Calculated properties

SrPb4Se5 (space group Immm) by r2SCAN+rVV10+SOC → average volume per atom 29.2 Å³/atom
VW3CN3 (space group Amm2, orthorhombic) by PBEsol → average volume per atom 9.7 Å³/atom
alpha-tantalum hemicarbide by OFR2 → average volume per atom 13.7 Å³/atom; vs experimental value: volume 13.77 Å³/atom (293 K, diffraction)
PtZr2S3Se3 (space group P3m1, trigonal) by rVV10 → average volume per atom 23.3 Å³/atom
Na3TiF7 (space group R3m) by PBEsol → average volume per atom 13.0 Å³/atom
CaAg5Mg (space group I-4m2, tetragonal) by HSE06 → average volume per atom 20.4 Å³/atom
YHOSe (space group P21/m), -4.5% biaxial strain in the (001) plane by OFR2 → average volume per atom 15.5 Å³/atom
In2Ga2PSb3 (space group P3m1, trigonal) by r2SCAN+rVV10 → average volume per atom 29.3 Å³/atom
MoSiGe (space group P3212, trigonal), under 3 GPa pressure by PBEsol → average volume per atom 13.8 Å³/atom
Hg3As2I2 (space group C2/m), at 3 GPa by HSE06+D3(BJ) → average volume per atom 27.4 Å³/atom
SnSi2Ge3 (space group P3m1, trigonal), -1.5% (0001) biaxial strain by PET-OMat-S (machine-learned potential) → average volume per atom 23.9 Å³/atom
Mg2Hg2Te3Se (space group Cm, monoclinic) by r2SCAN → average volume per atom 32.7 Å³/atom
Sr2IrGaN (space group P4/mmm, tetragonal) by r2SCAN → average volume per atom 22.3 Å³/atom
Mg2Pb2Se3Te (space group Cm, monoclinic) by r2SCAN+SOC → average volume per atom 27.0 Å³/atom
Hf2Sn (space group I4/mmm) by r2SCAN → average volume per atom 21.7 Å³/atom
YCuZnAl2 (space group I4mm, tetragonal) by LDA → average volume per atom 16.9 Å³/atom